| Formula | Space group | Case | Theory | Remark | Result | experiment |
|---|---|---|---|---|---|---|
| B2S3 | Cmc21 | - | HSE06+D3 | - | theoretical energy gap 1.34 eV | B2S3 (phase not stated): band gap = 3.7 eV |
| cubic BaSbO3 (110) | Fm-3m | - | r2SCAN | - | E_surf 0.53 J/m² | - |
| RbTlAl2O4 | Pbca | - | r2SCAN | - | formation energy from the elements -2.56 eV/atom | - |
| rhombohedral SrAc2Si2O8 | R-3m | - | r²SCAN, of the electrons alone, at long wavelengths | - | birefringence 0.020; refractive index 1.890 | - |
| LaCoGe | P-62m | u: 5.2, j: 0.65, double counting: fixed, bands: r2scan, kelvin: 600 | r²SCAN+DMFT at 600 K with U = 5.2 eV, J = 0.65 eV and a fixed double counting, paramagnetic, with an assumed rate for phonons | with mostly assumed scattering | paramagnetic-state electrical resistivity at 600 K from dynamical mean-field theory 124 μΩ-cm | - |
| hexagonal InPb2Bi (10-14) | P-6m2 | - | r²SCAN+rVV10 | - | E_surf 0.49 J/m² | - |
| triclinic SnTa2MoSe3S3 | P-1 | - | r²SCAN, of the electrons alone, at long wavelengths | - | birefringence 0.567; refractive index 3.710 | - |
| tetragonal Ba2Ti2O5 | P4/mmm | - | r²SCAN, from the optical spectrum | - | ωp,intra 1.74 eV | - |
| monoclinic SrTeO3 (strontium tellurite) | C2/m | - | HSE06 | - | theoretical Eg (direct) 4.14 eV; mass density 4.62 g/cm^3; energy above the convex hull of competing phases 6 meV/atom | SrTeO3 (phase not stated): density = 4.82 g/cm³ |
| hexagonal ScS (scandium monosulphide) | P63/mmc | - | r²SCAN+rVV10 | - | mean atomic volume 17.9 Å³ per atom | ScS (Fm-3m): volume = 17.23 Å³/atom (diffraction) |
| trigonal GaGeCN (20-21) | P3m1 | - | r2SCAN | may be polar | E_surf 2.11 J/m² | - |
| Al4SbAs3 | Pmn21 | (110) surface | r²SCAN+rVV10 | - | E_surf 0.83 J/m² | - |
| CdSn2TeO8 | C2/c | - | r2SCAN | - | theoretical energy gap 1.51 eV | - |
| orthorhombic Ba2Ta2O7 | Cmcm | - | r2SCAN | - | clamped-ion dielectric permittivity ε(∞) 4.32; frequency of the softest optical mode at the Brillouin-zone center 20 cm⁻¹; highest zone-centre vibrational frequency including the LO shift 869 cm⁻¹; mean polar phonon frequency 24 cm⁻¹ | - |
| rhombohedral Bi4CuSnIr7Te3Se8 | R3 | temperature: 600, bands: hse06, doping: 19 | Boltzmann transport at a constant relaxation time (r²SCAN's bands fitted to HSE06's, with spin-orbit coupling) | - | CRTA Seebeck coefficient α at nh = 10¹⁹ cm⁻³ and T = 600 K 519 uV/K; transport effective mass at a hole density of 10¹⁹ cm⁻³ and 600 K 3.02 m₀; Fermi surface complexity factor at a hole concentration of 10¹⁹ cm⁻³ and 600 K 0.9; p-type PF_max (600 K, τ = 10 fs) 14.3 μW/(cm K²); p-type PF_max (best axis, 600 K, τ = 10 fs) 18.7 μW/(cm K²); thermoelectric power factor (PF) anisotropy ratio, best/worst axis, with hole doping optimised for the best axis (T = 600 K) 1.6 | - |
| triclinic NaAgCu2O4 | P-1 | - | r²SCAN+U | - | formation energy from the elements -0.80 eV/atom | - |
| cubic Rh4Be3Al | Im-3m | - | r2SCAN | - | mass density 8.55 g/cm^3; energy above the convex hull of competing phases 27 meV/atom; atomization energy per atom 5.35 eV/atom; D(EF) 0.32 per eV per atom | - |
| monoclinic MnPtO4 | P21/c | double counting: following, bands: pbesol, kelvin: 600, wavelength: 633 | PBEsol+DMFT at 600 K with no U on the anions, paramagnetic, at long wavelengths | - | long-wavelength index of refraction from dynamical mean-field theory 3.04 | - |
| Sb2TeS2 | R-3m | - | r²SCAN+rVV10 | - | formation energy from the elements -0.15 eV/atom | - |
| zincblende magnesium selenide | F-43m | - | r2SCAN | - | shear elastic modulus 18 GPa; modulus of elasticity in tension 47 GPa | - |
| orthorhombic MgAlBO4 | Imma | - | r2SCAN | - | electronic contribution to the dielectric constant from r2SCAN 3.16 | - |
| fülöppite (Pb3Sb8S15) | - | - | r²SCAN+rVV10 | - | theoretical energy gap 1.77 eV | band gap = 1.63 eV (powder, diffuse reflectance absorption edge) |
| monoclinic CsSbAs | C2/m | - | r²SCAN+rVV10 | - | shear elastic modulus 11 GPa; modulus of elasticity in tension 28 GPa | - |
| rhombohedral Tm2AsS | R-3m | - | r2SCAN | - | formation energy from the elements -2.04 eV/atom | - |
| monoclinic RuInGa2 | P21/c | temperature: 300, carriers: holes, doping: 19 | strained cells' stresses (r²SCAN+rVV10) | - | longitudinal (P-wave) modulus fed into AMSET 203 GPa | - |
| orthorhombic Sr3AgHBrF3 | Imm2 | - | r2SCAN | - | shear elastic modulus 15 GPa; modulus of elasticity in tension 38 GPa | - |
| alpha-magnesium silver antimonide | - | - | r²SCAN+rVV10 | - | mean atomic volume 22.1 Å³ per atom | volume = 22.27 Å³/atom (diffraction) |
| monoclinic SrWMoO7 | P21/c | temperature: 300 | Boltzmann equation in r²SCAN | - | average lattice thermal conductivity at 300 K (r2SCAN) 0.76 W/(m K); lattice thermal conductivity along the least conductive direction at 300 K (BTE, r2SCAN) 0.66 W/(m K); lattice thermal conductivity anisotropy ratio κ_max/κ_min at 300 K (BTE, r2SCAN) 1.35; r2SCAN Boltzmann-equation mean phonon linewidth relative to frequency at 300 K 6.59 %; coherence fraction κC/(κP + κC) at 300 K from r2SCAN BTE calculations 52.16 % | - |
| cubic TcP | F-43m | - | HSE06+D3 | - | theoretical energy gap 0.37 eV | - |
| cubic MgPo (magnesium polonide) | F-43m | - | HSE06 | - | theoretical energy gap 1.83 eV | - |
| rhombohedral BaTeO3 (barium tellurite) | R3c | - | r2SCAN | - | dh 5.2 pC/N; minimum principal strain per unit electric field along the polar axis 1.3 pC/N; maximum shear piezoelectric coefficient 55.0 pC/N; largest squared coupling factor of the thickness-shear mode 23.9 % | - |
| orthorhombic Zr3Se4 | Cmmm | - | r2SCAN | - | bulk modulus B0 86 GPa | - |